DFT results

Compound	Space group	System	observed	Theory	Volume [Å³/atom]
Ca3SbBr2Cl	P4/mmm, no. 123	-	-	r2SCAN	31.7
ordered Cs0.5Rb0.5BrF	I4mm, no. 107	pressure: 4 GPa	-	PBEsol	24.5
CsRbCaCl4	I4mm	+2.4% biaxial strain in the (001) plane	-	r2SCAN	35.9
SrScAs	P4/nmm	-	-	HSE06	29.6
ordered CuBS0.5TeSe0.5	C2, no. 5	-	-	PBEsol	17.9
Mg4Pt2SnGe	P-6m2	-	-	PBEsol	18.5
Ni2Pt2Al	C2/m, no. 12	-	-	r²SCAN+rVV10	12.9
Cu2CdSnTe4	I-42m	-	-	r²SCAN+rVV10	29.7
Nb2Pd	Fmmm	+1% biaxial strain in the (100) plane	-	PET-MAD-S 1.6 (machine-learned potential)	17.0
Rb3La3S3Te2Se	Cm, no. 8	-	-	HISS	34.5
Ti2PdNiZn2In2	P-4m2, no. 115	-	-	HISS	15.6
Y3InN	Pm-3m, no. 221	biaxially strained by +1.5% in the (001) plane	-	PBEsol	22.1
Mn2CoGa	F-43m, no. 216	biaxially strained by +2.4% in the (001) plane	-	SevenNet-l3i5 (machine-learned potential)	12.6
ordered Si0.75Ge0.25	C2/m, no. 12	-	-	r2SCAN	20.7
In2GeO	I-42d, no. 122	-	-	r2SCAN	21.7
Mg2Si	Fm-3m	+1% biaxial strain in the (001) plane	unstrained Mg2Si (Fm-3m): volume 21.22 Å³/atom (diffraction)	HSE06	21.5